DFT results

| Compound | Symmetry | System | experiment | Method | Result |
|---|---|---|---|---|---|
| TiSn2SiO6 | R3m | - | - | HSE06 hybrid DFT | electronic dielectric constant 6.17; wavenumber of the lowest optical phonon at the Γ point -12 1/cm; frequency of the highest optical mode at the Γ point (LO–TO splitting included) 826 1/cm |
| ZnBe7O8 | P-4m2 | - | - | r2SCAN meta-GGA | cell volume per atom 7.4 Å3/atom |
| Sr2TiTaO6 | I4/m | - | - | r2SCAN meta-GGA | cell volume per atom 12.5 Å3/atom |
| GeF3 | Pm-3m | - | - | r2SCAN meta-GGA | cell volume per atom 15.4 Å3/atom |
| Li2Ba2(SO4)3 | P213 | - | - | HSE06 hybrid DFT | computed band gap Eg 7.59 eV |
| MgMo2O5 | Cmcm | - | - | harmonic phonons (r2SCAN+U, with PBEsol+U's Born charges) | lowest ω_opt(Γ) (r2SCAN+U, < 0 if imaginary) 83 1/cm; average vibrational frequency from r2SCAN with a Hubbard U correction 374 1/cm; zero-point energy (r2SCAN+U) 69.6 meV per atom; highest r2SCAN+U phonon frequency 829 1/cm; harmonic volumetric phonon heat capacity ρc_v at 298 K calculated with r²SCAN+U 2.48 MJ/(m³·K) |
| BaMn2OTe2 | Pmmn | - | - | r2SCAN+rVV10 | formation energy from the elements -1.56 eV/atom |
| LiBa4AgRe2N8 | Pm | - | - | Meep, on r2SCAN with the gap of HSE06 | 193 nm extinction ratio as a wire-grid polarizer 44.8 dB; WGP transmittance at 193 nm 27 % |
| MgCrCo2P2 | P2_1/m | - | - | r2SCAN meta-GGA | modulus of rigidity 102 GPa; elastic modulus 251 GPa |
| InF3 | Pnma | - | - | r2SCAN meta-GGA | magnetization M 0.00 Bohr magnetons per atom |
| TiSnO4 | Cmmm | - | - | r2SCAN meta-GGA | electronic dielectric constant 5.24; wavenumber of the lowest optical phonon at the Γ point -113 1/cm; frequency of the highest optical mode at the Γ point (LO–TO splitting included) 802 1/cm |
| Si11As4 | F-43m | - | - | r2SCAN meta-GGA | energy relative to competing phases 40 meV per atom |
| AlB2-type TiB2 | P6/mmm | (11-22) surface | TiB2 (P6/mmm): work function = 4.1 eV (298 K) | r2SCAN meta-GGA | workfunction 4.33 eV |
| Hf2RhIr | Cmcm | - | - | r2SCAN meta-GGA | formation energy from the elements -1.05 eV/atom |
| MgSb2O4 | P4_2/mbc | temperature: 300 | - | Boltzmann equation in r2SCAN | directionally averaged lattice thermal conductivity κL at 300 K from the r2SCAN phonon BTE 4.56 W/(m K); κ_lat along the lowest-conductivity axis (T = 300 K, BTE, r²SCAN) 3.63 W/(m K); ratio of maximum to minimum directional lattice thermal conductivity at 300 K from the Boltzmann transport equation with the r2SCAN functional 1.77; mean relative phonon linewidth at 300 K (r2SCAN) 1.7 %; relative coherence contribution to the lattice thermal conductivity at 300 K (r2SCAN) 7.00 % |
| LiPtH | P-6m2 | - | - | r2SCAN+rVV10 | formation energy from the elements -0.29 eV/atom |
| LiCu2VSe4 | P-42m | temperature: 300 | - | Boltzmann equation in PET-MAD, on a structure that the potential relaxed and DFT didn't | mean phonon thermal conductivity κph at 300 K from the Peierls-Boltzmann equation with a learned interatomic potential 5.42 W/(m K); maximum directional lattice thermal conductivity κ_lat at T = 300 K (BTE with MLIP force constants) 7.02 W/(m K); lattice thermal conductivity along the least conductive direction at 300 K (BTE, machine-learned potential) 2.22 W/(m K); max-to-min anisotropy ratio of the phonon thermal conductivity at 300 K from BTE calculations with a machine-learned force field 3.16; isotopically pure mean κL at 300 K (MLIP, BTE) 5.52 W/(m K); average phonon broadening relative to mode frequency at 300 K from the BTE with a machine-learning force field 1.78 % |
| (0001) LiGaSi5As6 surface | P31m | - | - | r2SCAN meta-GGA | E_surf 0.16 J m⁻² |
| TaRe3C2 | P-6m2 | - | - | G0W0@r2SCAN | G0W0 electron lifetime at 2 eV 12.2 fs; λ_IMFP of electrons at an energy of 2 eV (G0W0) 6.4 nm; λ_IMFP of electrons at an energy of 5 eV (G0W0) 1.1 nm; G0W0 quasiparticle lifetime of holes 2 eV below the Fermi level 6.8 fs; inelastic mean free path (IMFP) of 2 eV holes from G₀W₀ 2.3 nm |
| Zn(NH2)F | Pna2_1 | - | - | r2SCAN meta-GGA | ε(0) 5.4 |
| CsInSb3As | P1 | temperature: 600, bands: hse06, carriers: electrons, doping: 19 | - | r2SCAN's bands fitted to HSE06's (with spin-orbit coupling) | band gap used in the calculation (HSE06 with spin-orbit coupling) 1.54 eV |
| Ba6Ca3Pb3Cu6Sn6Sb2S32 | R3 | temperature: 300 | - | Boltzmann equation in PET-MAD, on a structure that the potential relaxed and DFT didn't | relative coherence contribution to the lattice thermal conductivity at 300 K (BTE, machine-learned potential) 68.99 %; Γ_4ph/Γ_total of heat-carrying modes (300 K, BTE, ML potential) 16.3 %; Λ50 at 300 K (phonon BTE, MLIP) 10.0 nm; a-axis lattice thermal conductivity at 300 K (BTE, machine-learned potential) 0.34 W/(m K); b-axis lattice thermal conductivity at 300 K (machine-learned interatomic potential, phonon BTE) 0.34 W/(m K); lattice thermal conductivity along the c axis at 300 K (BTE, MLIP) 0.33 W/(m K) |
| CaNbPd6 | Fm-3m | - | - | r2SCAN meta-GGA | cell volume per atom 15.9 Å3/atom |
| ZnSc2O4 | Fd-3m | - | - | an optimally tuned hybrid with spin-orbit coupling | computed band gap Eg 5.67 eV |
| YRu3B2 | P6/mmm | - | band gap = 0 eV (a metal, no gap) | r2SCAN meta-GGA | computed band gap Eg 0.00 eV |
| CsCl-type DyMg | - | - | - | r2SCAN meta-GGA | αV/3 at 300 K (r2SCAN, full QHA) 13.1 10⁻⁶/K; r²SCAN fraction of the positive part of CTE(300 K) compensated by modes with γi < 0 0.00 %; tensile modulus × squared mean CLTE (300 K, r2SCAN) 8.8 J/(m³ K²) |
| ZnBeGe2N4 | I-4 | - | - | r2SCAN meta-GGA | bulk modulus 197 GPa |
| Cs2CeO3 | Cmc2_1 | - | - | HSE06 hybrid DFT | HSE06 IIR of the most intense line 1219 km/mol per formula unit; total IR intensity per unit volume (HSE06) 31.14 km/mol per Å³; strongest IR line intensity normalized to the sum of all IR intensities, calculated with HSE06 27 %; ω_max(Γ) in HSE06 without LO-TO splitting 618 1/cm |
| CuAu-type AIS | - | - | - | r2SCAN+rVV10 | magnetization M 0.00 Bohr magnetons per atom |
| Zn3Se2S | Cc | - | - | r2SCAN meta-GGA | bulk modulus 69 GPa |
| Lu3ZrHgTl3 | R-3m | - | - | r2SCAN meta-GGA | ρ 12.24 g/cm³; cohesive energy per atom 3.44 eV/atom; DOS at EF 0.354 per eV per atom |
| CsInZrTe3 | P2_1/c | temperature: 300 | - | Boltzmann equation in PET-MAD, on a structure that the potential relaxed and DFT didn't | relative coherence contribution to the lattice thermal conductivity at 300 K (BTE, machine-learned potential) 21.31 %; Γ_4ph/Γ_total of heat-carrying modes (300 K, BTE, ML potential) 13.0 %; Λ50 at 300 K (phonon BTE, MLIP) 7.8 nm; a-axis lattice thermal conductivity at 300 K (BTE, machine-learned potential) 0.23 W/(m K); b-axis lattice thermal conductivity at 300 K (machine-learned interatomic potential, phonon BTE) 0.15 W/(m K); lattice thermal conductivity along the c axis at 300 K (BTE, MLIP) 0.84 W/(m K) |